Computed values

Ga2Al2SiO8 [C2/m, monoclinic], uniaxial strain ε = +1.6% along [100] / DFT (PBEsol) / volume per atom: 10.0 Å^3/atom
SnCuLi [P6_3/mmc, hexagonal] / DFT (PBEsol) (remark: doubtful) / DOS near EF (about ±0.2 eV): 0.249 states/eV per atom
Ni8CoFe2Mn [P4/mmm, tetragonal] / revPBE (remark: doubtful: it includes the strain energy of another functional's geometry) / E_f: -0.09 eV atom⁻¹
GaInAsP [Pmm2, orthorhombic] / PET-OMAD-S (machine-learned potential) / volume per atom: 24.0 Å^3/atom
Ag2CdGe [Fm-3m, cubic] / DFT (PBE) / theoretical band gap Eg: 0.00 eV
Zn3HgS3Te [Cm, monoclinic], uniaxial strain ε = +0.75% along [001] / HSE06+D3(BJ)-ATM / theoretical direct band gap: 0.912 eV
NaAgSe [Pnma], at 8 GPa / r2SCAN meta-GGA / unit-cell edge length a: 6.890 Å / lattice parameter b: 4.092 Å / lattice constant c: 7.939 Å / ρ: 6.227 g cm⁻³ / average nearest-neighbor distance: 2.681 Å / average distance from the Se site to its 9 nearest neighbors: 2.792 Å
Mn3CuZn4 [Im-3m] / revPBE / net spin moment: 0.00 μ_B/atom
ZrHfS4, 2D slab, isotropic in-plane strain of +0.75% / LAK / CBM depth below vacuum: 5.10 eV
TaZrPb2O6 [P4/mmm, tetragonal], ε_biax = -2.25% in the (001) plane / WC / theoretical band gap Eg: 0.00 eV
Zn2HgCd3Te6 [Cm, monoclinic] / DFT (PBE) / hole eff. mass (directional harmonic avg.): 0.097 m_e
Ga2InAlS6 [R3, rhombohedral] / DFT-LDA / hole eff. mass (directional harmonic avg.): 0.595 m_e
SbGaAs2 [P-4m2, tetragonal] / DFT (PBE) (remark: without LO-TO splitting) / ω_max(Γ): 203 cm-1
hexagonal close-packed Ru, 4 GPa / EAM (force field) (remark: without LO-TO splitting) / ω_max(Γ): 313 cm-1
rock salt SnSe [Fm-3m, cubic] / PW91 / bulk modulus: 49 GPa; vs experiment: SnSe (alpha-SnSe, GeS type, orthorhombic Pnma): bulk modulus 31.1 GPa (synchrotron powder XRD in DAC)
Cr2K4O5 [C2/c, monoclinic] / PBE+U / volume per atom: 19.2 Å^3/atom
NbNaO3 [R3m, rhombohedral] / DFT (PBE) (remark: doubtful: the cell is unstable against strain in DFT) / C11: 217.6 GPa / C12: 100.5 GPa / C13: 78.80 GPa / C33: 192.0 GPa / C44: 0.57 GPa / Hill shear modulus: 38.24 GPa
AlBP2 [P3m1, trigonal] / DFT (PBEsol) / ρ: 2.626 g cm⁻³ / average nearest-neighbor distance: 2.080 Å / unit-cell edge length a: 3.487 Å / lattice constant c: 5.989 Å / average distance from the Al site to its 4 nearest neighbors: 2.289 Å
Bi4Te3Se3, sheet, +0.75% biaxial strain in its plane / DFT (PBE) / CBM depth below vacuum: 4.88 eV
GeH2 [P2_12_12_1, orthorhombic] / HSE06@PBE / theoretical direct band gap: 1.949 eV
RbCs2Br3 [I4/mmm, tetragonal] / DFT (PBE) / E_f: -1.86 eV atom⁻¹
FeNaCs2F6 [Fm-3m, cubic] / PBE+U / volume per atom: 17.0 Å^3/atom; vs experiment: volume 16.68 Å³/atom (diffraction)
RhO2 [P4_2/mnm, tetragonal], uniaxial strain ε = +2.25% along [110] / PET-OMat-S (machine-learned potential) / total energy per atom referenced to zero strain: 5.623 meV/atom / tension-positive uniaxial stress: 7.416 GPa
Ti2Se2STe [P3m1, trigonal], 4 GPa / PBE+D3(BJ) / relative volume change: -7.534 %